formula  symmetry  case  theory  remark  result  experiment
YRh2Si2  I4/mmm, tetragonal  -  MACE-MPA-0 (machine-learned potential)  without LO-TO splitting  top zone-centre optical mode 416 cm-1  -
YAlN2  R-3m, rhombohedral  lattice parameters set to YScN2 values  SCAN  -  calculated minimum direct band gap 2.735 eV  -
CoAl2  P-3m1  at 4 GPa  MACE-MPA-0 (machine-learned potential)  without LO-TO splitting  top zone-centre optical mode 333 cm-1  -
Co6TiSiGe5  P6mm, hexagonal  external pressure of 15 GPa  PBEsol  -  relative volume change -6.282 %  -
antifluorite potassium telluride  -  external pressure of 3 GPa  HSE06  -  calculated electronic band gap 3.21 eV  -
t-hafnium oxide  -  (001) plane strained biaxially by +2%  SevenNet-0 (machine-learned potential)  -  atomic volume 11.6 Å^3/atom  unstrained HfO2 (P21/c): volume 11.53 Å³/atom (diffraction)
Sb2SSeTe  R3m  +0.75% biaxial strain in the (0001) plane  MACE-MPA-0+D3(BJ) (machine-learned potential)  without LO-TO splitting  top zone-centre optical mode 232 cm-1  -
MoW  Cmmm  on the lattice of TiW  LDA  -  electronic density of states near the Fermi level (within about 0.2 eV) 0.554 states/eV per atom; ⟨v_F⟩ 7.404 10⁵ m/s  -